PBEsol gives the (001) surface of galena (PbS) in Fm-3m (8.8 Å film) a mean nearest-neighbor separation of 2.850 Å, a film thickness (nucleus to nucleus) of 5.726 Å and a minimum nearest-neighbour distance of 2.838 Å.

r2SCAN predicts that a neutral Ti antisite on the Hf site in Ti3HfCN3 in R3m (supercell of 32 atoms) has a density of states within about 0.4 eV of the Fermi energy of 0.356 states/eV per atom.

PBE predicts that CaCdZn2O4 in Amm2 has a harmonic average of the effective mass of holes over crystal directions of 0.645 mₑ.

r2SCAN predicts that face-centered tetragonal indium has a density of states within about 0.2 eV of the Fermi energy of 0.422 states/eV per atom and a ⟨v_F⟩ of 15.79 10⁵ m/s.

rev-vdW-DF2 predicts that a sheet of 2H-WTe2 in P63/mmc (3 layers) has a cleavage energy E_cl of 0.4 J/m².

HSE06@PBE predicts that the wurtzite gallium(III) phosphide(11-20) surface in P63mc (d_slab = 9.7 Å) has an electron affinity (EA) of 3.6 eV. Measurements on GaP (F-43m) find an electron affinity of 4 eV (300 K).

HSE06@PBE predicts that Al5In3O12 in P1 has a theoretical band-gap energy of 4.6 eV.

PBEsol gives MgGeN2 in R3m a modulus of rigidity (Hill average) of 69.66 GPa, a Young's modulus E in the Hill approximation of 178.8 GPa, a C11 of 259.6 GPa, a C12 of 92.57 GPa and a C13 of 58.99 GPa.

HSE06 gives Mo4S6TeSe in Cm a theoretical maximum bandgap in the neighbourhood of the Fermi energy of 0.978 eV and a theoretical energy gap between occupied and unoccupied states of 0.978 eV.

PBE gives a neutral Ge vacancy (site 1 of 2) in CdZnGe2O6 in R3 (supercell of 40 atoms) an avg. 1NN radial relaxation around the defect (+ outward, − inward) of 0.349 Å and a maximum host-atom displacement of 0.532 Å.

WC gives the GeSiO4(100) surface in Cmmm (d_slab = 9.1 Å) (remark: doubtful: it includes the strain energy of another functional's geometry) a surface energy per unit area of 1.5 J/m².

r2SCAN gives Si replacing Al in AuAlAsBr in Cc (1 in every 8 substituted) a net spin magnetic moment per cell of 1 Bohr magnetons and a maximum spin magnetic moment on a single atom of 0.209 Bohr magnetons.

PBE gives the IrCo4(001) surface in C2/m (d_slab = 10.7 Å) a WF of 4.4 eV.

PBE+D3(BJ) gives a two-dimensional crystal of MoSTe in P-3m1 (layer number N = 1) an enthalpy of formation of -0.5 eV atom⁻¹.

r2SCAN gives the KSbS2(001) surface in C2/c (d_slab = 11.7 Å) a surface energy per unit area of 0.2 J/m².

revPBE+D3 gives the cadmium telluride(110) surface (d_slab = 9.1 Å) an ionization potential of 5.1 eV. Experiment gives it an ionisation energy of 5.78 eV ((110) face).

rev-vdW-DF2 gives the Fe2P-type Pd2Ge(10-10) surface (d_slab = 17.3 Å) a WF of 4.9 eV.

PBEsol predicts that the Zn2SSe(010) surface in Pmc21 (d_slab = 20.5 Å) (remark: doubtful: it includes the strain energy of another functional's geometry) has a surface energy per unit area of 0.5 J/m².

PBEsol gives the InGa3C3(11-20) surface in P-6m2 (d_slab = 8.6 Å) a density of states within about 0.2 eV of the Fermi energy of 0.282 states/eV per atom.

HSE06 gives Ga4PBi2Sb in I-42m a theoretical band-gap energy of 0.0 eV.

PBE gives the (11-20) surface of CdHgZnS3 in P3m1 (6.0 Å film) (remark: doubtful: it includes the strain energy of another functional's geometry) a surface energy per unit area of 0.3 J/m².

revPBE predicts that neutral interstitial C in Ti3TaSi8 in Cm (supercell of 24 atoms) has a density of states within about 0.4 eV of the Fermi energy of 0.382 states/eV per atom.

LDA gives a neutral F interstitial in Hf2SSeTe2 in P3m1 (24-atom cell, from the pure elements) (remark: doubtful: it includes the strain energy of another functional's geometry) a formation energy E_f of -3.3 eV.

EAM (force field) gives PdNi3 in P4/mmm a C44 of 89.03 GPa and a Poisson's ratio from the Hill-averaged bulk and shear moduli of 0.328.